| formula | space group | system | experiment | theory | remark | atomic volume [A^3/atom] |
|---|---|---|---|---|---|---|
| Ba₂In₃GaO₈ | P3, trigonal | - | - | MACE-MPA-0+D3(BJ) (machine-learned potential) | - | 18.7 |
| HfZr₅Ti₄Mn₆ | Amm2, orthorhombic | - | - | PBE | - | 16.8 |
| Ti₇Te | Fm3̄m, cubic | pressure: 12 GPa | - | r2SCAN | - | 16.0 |
| Ti₂MoPd | P4/mmm, tetragonal | - | - | HSE06 | - | 15.6 |
| HfFe4Zr | F-43m | +2% uniaxial strain along [001] | - | PBEsol | - | 13.7 |
| Ba₂NiAg₃Si₂ | P3m1, trigonal | - | - | r²SCAN+rVV10 | - | 23.5 |
| CsGeBiI₆ | P312, trigonal | - | - | PET-OMat-S+D3(BJ) (machine-learned potential) | doubtful: it relaxed to a cell whose proportions differ from the given one's by over 8% | 48.1 |
| rock-salt mercury(II) oxide | - | pressure: 8 GPa | HgO (Imm2) at ambient pressure: volume 16.13 Å³/atom (diffraction) | AM05 | - | 13.5 |
| CaAuAl | Pnma, orthorhombic | - | - | PBEsol | - | 20.8 |
| CoCu₃ | I4/mmm, tetragonal | - | - | MACE-MPA-0 (machine-learned potential) | - | 11.8 |
| AsOF | Pnma, orthorhombic | - | - | vdW-DF3-opt2 | - | 14.5 |
| Cs₂PtF₆ (cesium hexafluoroplatinate(IV)) | P3̄m1, trigonal | - | - | PET-MAD-S 1.6 (machine-learned potential) | - | 18.7 |
| HfZrIr₂Co₂In₂ | P4̄m2, tetragonal | under biaxial strain of -1.6% in the (001) plane | - | PBEsol | - | 15.8 |
| Ag₄Au₄Al | Cm, monoclinic | under biaxial strain of +2% in the (001) plane | - | HSE06 | - | 17.4 |
| LaPtPdAl2 | P4/nmm | - | - | PET-OMat-S (machine-learned potential) | - | 19.8 |
| ZrPt6Ag | P4/mmm | - | - | PET-OMat-S (machine-learned potential) | - | 16.3 |